First-principles data

zinc-blende CdSe by DFT (r2SCAN) => G_VRH 15.35 GPa, Hill-averaged Young's modulus 41.95 GPa, C11 63.73 GPa, C12 46.65 GPa, C44 22.72 GPa; vs expt.: CdSe (F-43m): Young's modulus 53 GPa (film, on GaSb (211)B substrate, nanoindentation); CdSe (P63mc): shear modulus 15.3 GPa
Zr2MoN3 (zirconium molybdenum nitride) (#71), pressure: 12 GPa by SCAN => electronic DOS in a window of about ±0.2 eV centered on the Fermi energy 0.367 states/eV per atom
SrVN2 (P21/c) by DFT (r2SCAN) => volume per atom 15.0 Å3/atom
PtNi3GeSi3 (#6), under uniaxial strain of +2% in the [100] direction, other dimensions fixed by DFT (r2SCAN) => electronic DOS in a window of about ±0.2 eV centered on the Fermi energy 0.282 states/eV per atom, E_strain 4.400 meV atom⁻¹, applied uniaxial stress (σ > 0 for tension) 5.363 GPa
zinc-blende Si0.5Sn0.5, -1% uniaxial strain parallel to [111] by PBE0 => calculated direct gap E_g,dir 1.887 eV
Pb2HfNbO6 (P4/mmm), +0.75% biaxial strain in the (001) plane by PET-MAD-S 1.6 (machine-learned potential) => volume per atom 13.8 Å3/atom
NaCl-type InAs, (111) in-plane biaxial strain of +1.6%, no out-of-plane cell relaxation by DFT (PBEsol) => electronic DOS in a window of about ±0.2 eV centered on the Fermi energy 0.582 states/eV per atom, average band velocity magnitude at E_F 8.329 10⁵ m/s, E_strain 5.543 meV atom⁻¹, average in-plane stress (tensile positive) 2.324 GPa
perovskite SrCoO3, under biaxial strain of -1% in the (001) plane by rSCAN => magnetic moment per atom 0.53 μB/atom; vs expt.: SrCoO3 (Pm-3m): net moment 0.5 μB/atom (on a bulk sample)
ordered Mg0.4Zn0.6O (#44), (001) in-plane biaxial strain of +1%, no out-of-plane cell relaxation by HSE06@PBE => calculated electronic band gap 3.17 eV; vs expt.: Mg0.4Zn0.6O (alloy, wurtzite, P63mc): optical gap 4.35 eV (film, 298 K, direct-gap plot, excitonic edge, barrier layer, optical transmittance)
Na2CaOF2 (#123), under biaxial strain of -1% in the (001) plane by DFT (PBEsol) => lattice parameter along the a axis 4.600 Å, unit-cell edge length c 4.571 Å, density 2.404 g/cm3, average nearest-neighbor distance ⟨d_NN⟩ 2.285 Å, shortest bond length from O to its first coordination sphere 2.285 Å, longest O bond length in the first coordination shell 2.300 Å
Zr4VC5 (zirconium vanadium carbide) (#166) by PET-MAD-S 1.6 (machine-learned potential) => C44 170.4 GPa, Hill-averaged Poisson ratio 0.205, speed of sound (longitudinal, polycrystalline) 8.162 km/s, polycrystalline transverse sound velocity 4.971 km/s, Debye temperature derived from elastic moduli 708.9 K
SrPbF4 (strontium lead fluoride) (#166), under biaxial strain of +2% in the (0001) plane by MACE-MPA-0 (machine-learned potential) => volume per atom 17.9 Å3/atom
W2MoReSe8 (tungsten molybdenum rhenium selenide) (#156) by DFT (LDA) => magnetic moment per atom 0.00 μB/atom
ordered Ga0.5Al0.5Sb (#156) by GW (G₀W₀@PBE) => calculated direct gap E_g,dir 0.638 eV
ordered BiBr1.5I1.5, 2D sheet, uniaxially strained in-plane by +1.2%, normal to a shortest lattice vector by DFT (PBE) => calculated electronic band gap 2.68 eV
ZrTaGe2 (zirconium tantalum germanide) (#25) by DFT (PBEsol) => volume per atom 17.7 Å3/atom